Q: What does GGA-PBEsol give for cerium oxytelluride in P-3m1, No. 164 (remark: without LO-TO splitting)?
A: The highest Γ-point phonon frequency is 351 cm⁻¹.

Task: estimate the r²SCAN result for SnInSr in P63mc, No. 186 (constrained to the SrHgSn lattice).
Answer: density of states within about 0.2 eV of the Fermi energy 0.723 states/eV per atom

Task: estimate the PET-OMat-S (machine-learned potential) result for Cs2CdZnP2 in P-6m2 (remark: without LO-TO splitting).
Answer: highest Γ-point phonon frequency 294 cm⁻¹

When Cs2AgBiBr6 (Fm-3m) is measured, the smallest direct gap is 2.5 eV (film, optical absorption).
Task: estimate the LAK result for Cs2AgBiBr6 in Fm-3m.
Answer: calculated minimum direct band gap 2.929 eV

Q: What does SOGGA give for Sr2AuBi in Fm-3m?
A: The volume per atom is 30.0 A^3/atom.

Task: estimate the GGA-PBEsol result for Na2Zn2PAs in P-6m2.
Answer: elastic stiffness coefficient c33 35.44 GPa, elastic stiffness coefficient c44 15.57 GPa, Poisson's ratio (Hill) 0.230, speed of sound (longitudinal, polycrystalline) 4.517 km s⁻¹, transverse wave speed cT in a polycrystalline solid 2.676 km s⁻¹ and ΘD (elastic) 322.0 K

Q: What does GGA-PBEsol give for Ti3V2WRh3Ga3 in Imm2?
A: The volume per atom is 14.3 A^3/atom.

Task: estimate the r²SCAN result for Ti2ZrHfSi4 in Pm, No. 6.
Answer: e-ph coupling constant 0.137 and electron mean free path at 300 K 15.29 nm

Experimentally, Li2O (Fm-3m) has a highest zone-centre phonon of 520 cm⁻¹ (antifluorite, powder, Raman spectroscopy).
Q: What does GGA-PBEsol give for alpha-lithium oxide (remark: without LO-TO splitting)?
A: The highest Γ-point phonon frequency is 537 cm⁻¹.

Q: What does r²SCAN give for Sc2BiLaO6 in Imm2, No. 44?
A: The formation enthalpy is -3.16 eV/atom.

Q: What does SOGGA give for TaSnAsO6 in P312, No. 149?
A: The calculated minimum direct band gap is 1.698 eV.

Q: What does r²SCAN give for CdNa2STe in P3m1, No. 156?
A: The harmonic mean of the directional hole effective masses is 0.390 m0.

Task: estimate the GGA-PBEsol result for Al2Ga2ScN5 in R3m, No. 160 (+1% biaxial strain parallel to (0001)) (remark: without LO-TO splitting).
Answer: highest Γ-point phonon frequency 774 cm⁻¹

Task: estimate the optB88-vdW result for SrCuSF in P4/nmm.
Answer: formation enthalpy -2.29 eV/atom

Task: estimate the GGA-PBEsol result for BaAuCu in P-6m2.
Answer: frequency of the lowest Γ-point optical mode (negative values denote imaginary frequencies) 80.33 cm⁻¹, phonon-limited basal-plane resistivity at 300 K 13.29 micro-ohm cm, phonon-limited electrical resistivity ρc at 300 K 23.57 micro-ohm cm, e-ph coupling constant 0.212 and electron mean free path at 300 K 14.66 nm

Task: estimate the GGA-PBEsol result for Cd2YCa in Fm-3m, No. 225.
Answer: e-ph coupling constant 0.374 and electron mean free path at 300 K 6.717 nm

Task: estimate the LDA result for InGeS3 in C2/m, No. 12.
Answer: average electron effective mass 0.28 m0

Q: What does GGA-PBEsol give for Co4YMg in F-43m, No. 216?
A: The K0 is 138 GPa.

Task: estimate the GGA-PBEsol result for Ti4Sc2O11 in C2/m, No. 12.
Answer: volume per atom 11.7 A^3/atom

Q: What does SevenNet-0 (machine-learned potential) give for NbTi3C4 in R-3m, No. 166 (remark: without LO-TO splitting)?
A: The highest Γ-point phonon frequency is 676 cm⁻¹.

Task: estimate the r²SCAN result for SrHOI in P63mc (-2% biaxial strain in the (0001) plane).
Answer: volume per atom 22.1 A^3/atom

Q: What does r²SCAN give for CdZnPt8Co2 in I4/mmm, No. 139 (under 15 GPa pressure)?
A: The lattice constant a is 3.839 Å, the c-axis lattice parameter is 22.63 Å, the ρ is 18.49 g/cm3, the mean NN distance is 2.645 Å, the smallest first-neighbour distance of zinc is 2.714 Å and the maximum distance from Zn to its first-shell neighbors is 2.715 Å.

Q: What does PET-OMat-S (machine-learned potential) give for LuLiTe2 in P3m1, No. 156?
A: The frequency of the lowest Γ-point optical mode (negative values denote imaginary frequencies) is 72.40 cm⁻¹, the direction-averaged lattice contribution to the thermal conductivity at 300 K is 2.716 W/m·K, the κ_lat ⊥ c at 300 K is 3.338 W/m·K, the c-axis lattice thermal conductivity at 300 K is 1.471 W/m·K and the Tr(κL)/3 at 300 K with zero isotopic mass variance is 2.735 W/m·K.

Q: What does AM05 give for Zn2HgMgTe4 in P-4m2, No. 115 (remark: doubtful: it includes the strain energy of another functional's geometry)?
A: The formation enthalpy is -0.43 eV/atom.